* Cs2CdSeSO6 [R3m]: PBE0 computed band-gap energy 5.59 eV
* Ni3Cu3Sn2 [Pm], -3% uniaxial strain along [100], other dimensions held: r2SCAN meta-GGA computed band-gap energy 0.00 eV
* ilmenite LiNbO3: DFT (PBEsol) computed band-gap energy 3.90 eV; vs observed: LiNbO3 (R3c): band gap 4.09 eV (UV absorption edge)
* NaAuBr2 [R-3m], on the lattice of AgAuBr2: DFT (PBEsol) computed band-gap energy 0.85 eV
* Ta2O5 [Pbam], +3.6% shear strain between [100] and [010]: DFT (PBEsol) computed band-gap energy 2.91 eV; vs observed: unstrained Ta2O5 (phase not stated): band gap 4.2 eV (300 K)
* Ba2TiVO6 [P4/mmm], +1% uniaxial strain along [001]: DFT (PBEsol) computed band-gap energy 0.00 eV
* Rb2PdAgF6 [Fm-3m]: vdW-DF-cx computed band-gap energy 0.00 eV
* Mo4SeTe7 [P3m1], -1% uniaxial strain along [1-100]: HSE06@PBE computed band-gap energy 0.90 eV
* ZnV2O6 [C2], +1.6% biaxial strain in the (001) plane: r2SCAN meta-GGA (remark: doubtful: this method may have relaxed the cell to another structure than the given one) computed band-gap energy 2.73 eV; vs observed: unstrained ZnV2O6 (C2/m): band gap 2.09 eV (powder, diffuse reflectance)
* Pb4TeSe3 [Pm-3m]: DFT (PBE) computed band-gap energy 0.20 eV
* beta-BiAsO4: AM05 computed band-gap energy 2.60 eV
* GaAl2P3 [P3m1], -2.4% biaxial strain in the (0001) plane, other dimensions held: GW (G₀W₀@PBE) computed band-gap energy 2.02 eV